At the r2SCAN meta-GGA level, tetragonal LiBO$_2$ in I-42d shows a volume of 7.1 Å³/atom. Measurements on LiBO2 (P21/c) find a volume of 9.26 Å³/atom (diffraction).

At the r2SCAN meta-GGA level, trigonal Co$_8$Ir$_{15}$Zn$_9$ in P3m1 shows a formation energy of -0.09 eV/atom.

At the r2SCAN meta-GGA level, the (110) surface of orthorhombic YMg$_4$Cu in Cmmm shows a surface energy of 0.87 J/m2.

At the r2SCAN+rVV10 level, AsPS3 in P21/c shows a barrier to sliding of 4.53 meV/Å² and a barrier to sliding, at the harder gap if there are two of 4.53 meV/Å².

At the HSE06+D3 level, Ga2TeSe in P63mc shows a magnetic moment of 0.00 μB/atom.

At the r2SCAN meta-GGA level, monoclinic Ga$_7$TcSi$_8$O$_{28}$ in P2 shows a volume of 10.5 Å³/atom.

According to HSEsol, Hg10Zn6BeTcO18 in P1 has a formation energy of -0.80 eV/atom.

According to r2SCAN meta-GGA, hexagonal FeRuP in P-62m has a density of 8.85 g/cm³, an energy above competing phases of 21 meV/atom, a cohesive energy of 5.19 eV/atom and a states at Fermi level of 0.60 per eV per atom.

According to HSE06 hybrid DFT, rhombohedral ScGaO$_3$ in R3c has a calculated band gap of 5.72 eV.

According to r2SCAN meta-GGA, ScNb2C3 in P-3m1 has a volume of 11.6 Å³/atom.

According to r2SCAN meta-GGA, tetragonal HfPd$_5$Te$_2$ in I4/mmm has a density of 9.87 g/cm³, a cohesive energy of 4.58 eV/atom and a states at Fermi level of 0.341 per eV per atom.

At the HSE06 hybrid DFT level, cubic Be$_5$Si$_3$P$_6$Te$_2$ in I-43m shows a formation energy of -0.44 eV/atom.

At the r2SCAN meta-GGA level, the (310) surface of tetragonal Nb$_4$VS$_4$ in I4/m shows a surface energy of 0.90 J/m2.

According to r2SCAN+rVV10, tetragonal KCrP in P4/nmm has a calculated band gap of 0.00 eV.

According to HSE06 hybrid DFT, monoclinic In$_2$SiO$_5$ in P2$_1$/c has a calculated least direct gap of 3.86 eV and a calculated band gap with spin-orbit coupling of 3.72 eV.

At the r2SCAN+rVV10 level, orthorhombic Ir$_2$GaAs in Pmn2$_1$ shows a magnetic moment of 0.00 μB/atom.

According to r2SCAN meta-GGA, orthorhombic Mo$_2$TcGe$_3$Si$_3$ in Pnma has a volume of 14.7 Å³/atom.

At the r2SCAN meta-GGA level, trigonal Mn$_2$IrB$_5$ in P-3m1 shows a formation energy of -0.21 eV/atom.

According to r2SCAN meta-GGA, Na2Ti4Nb4VN11 in R-3m has a formation energy of -1.44 eV/atom.

According to HSE06 hybrid DFT, tetragonal BaSrCaH$_4$Cl$_2$ in I4mm has a calculated least direct gap of 4.04 eV and a calculated band gap with spin-orbit coupling of 3.46 eV.

At the HSEsol level, monoclinic CuP$_{15}$ in P2$_1$/c shows a calculated band gap of 1.93 eV.

At the r2SCAN+rVV10 level, orthorhombic La$_2$SnS$_5$ in Pbam shows a bulk modulus of 82 GPa.

According to HSE06 hybrid DFT, pyrochlore Ho$_2$Hf$_2$O$_7$ (remark: 4f levels left out) has a calculated band gap of 4.55 eV.

At the r2SCAN meta-GGA level, Li3Rh3Pd2In2 in R-3m shows a density of 8.78 g/cm³, an energy above competing phases of 57 meV/atom, a cohesive energy of 3.79 eV/atom and a states at Fermi level of 0.53 per eV per atom.

At the r2SCAN meta-GGA level, triclinic GdZr$_7$O$_{15}$F in P1 shows a bulk modulus of 177 GPa.

At the r2SCAN+rVV10 level, the V$_{S}^{0}$ defect in triclinic CaMgMo$_6$S$_8$ in P-1 shows a change of the net moment by a vacancy of 0.00 μB.

According to r2SCAN meta-GGA, monoclinic LiYSnWO$_6$ in P2$_1$ has a magnetic moment of 0.00 μB/atom.

At the r2SCAN meta-GGA level, the (110) surface of cubic La$_3$Pd$_3$Bi$_4$ in I-43d (slab: large) shows an adsorption energy of H by r2SCAN of -0.28 eV, an adsorption energy of CO by r2SCAN of -1.17 eV and an adsorption energy of H less that of CO by r2SCAN of 0.89 eV.

According to r2SCAN meta-GGA, orthorhombic Zr$_3$N$_4$ in Pnma has a density of 6.62 g/cm³, an energy above competing phases of 70 meV/atom and a cohesive energy of 6.91 eV/atom. Measurements on Zr3N4 (phase not stated) find a density of 5.9 g/cm³.

At the r2SCAN meta-GGA level, tetragonal Ti$_2$Ga$_5$Ge in P-4m2 shows a magnetic moment of 0.00 μB/atom.

At the DFT-LDA level, tetragonal TiPt$_5$Si in P4/mmm shows a volume of 14.7 Å³/atom.

At the HSE06 hybrid DFT level, orthorhombic Hf$_2$Mo$_2$SiO$_{12}$ in Pbcn shows a calculated band gap of 4.29 eV.